Computed values

Crystal & Symmetry & Case & Method & Remark & Result & experiment \\
\hline
Pt$_3$Zn & I4/mmm, #139 & - & r2SCAN & - & resistivity at 300 K 41 μΩ cm & - \\
Al$_5$InPt & P4/mmm, #123 & - & MACE-MPA-0 (machine-learned potential) & - & volume 18 Å³ per atom & - \\
epsilon-FeSi-type NiSi & - & [111] axis strained uniaxially by -2.4% & r2SCAN & without LO-TO splitting & top optical phonon 401 cm⁻¹ & NiSi (Pnma): highest zone-centre phonon 398 cm⁻¹ (film, Raman scattering at room temperature) \\
B$_2$O$_4$Sr & Cccm, #66 & - & HSE06 & - & energy of formation -2.7 eV per atom & - \\
HfIn$_4$Ta & P4/mmm, #123 & (001) biaxial strain, ε = +1% & r2SCAN & - & lattice constant a 4.322 Å; lattice constant c 7.270 Å; density 10.01 g/cm³; mean distance to the nearest neighbour 2.926 Å; shortest distance from Ta to its first shell of neighbours 3.056 Å; longest distance from Ta to its first shell of neighbours 3.087 Å & - \\
CdMnSe$_2$ & R$\bar{3}$m, #166 & - & HSE06 & - & net moment 0.8 μB per atom & - \\
Mg4SSe2Te & R3m & - & PET-OMat-S (machine-learned potential) & - & lowest optical phonon at the zone centre (negative if imaginary) 34.60 cm⁻¹ & - \\
tetragonal PbTiO3 & P4mm & +2% biaxial strain in the (110) plane & GW (G₀W₀@HSE06) & - & calculated band gap 3.9 eV & - \\
In$_2$Mn$_3$Ti$_6$Tl & Cmmm, #65 & - & BEEF-vdW & - & energy of formation -0.2 eV per atom & - \\
CmCo$_2$ & Fd$\bar{3}$m, #227 & atoms placed on the CmPt2 lattice & r2SCAN & - & calculated band gap 0.0 eV & - \\
Ga$_2$Ru & Fddd, #70 & external pressure of 3 GPa & HSE06 & - & longest distance from Ru to its first shell of neighbours 2.723 Å; change in volume -1.584 % & - \\
AgCdCuSe$_4$Si & I$\bar{4}$, #82 & - & r2SCAN & - & lowest optical phonon at the zone centre (negative if imaginary) 34.90 cm⁻¹ & - \\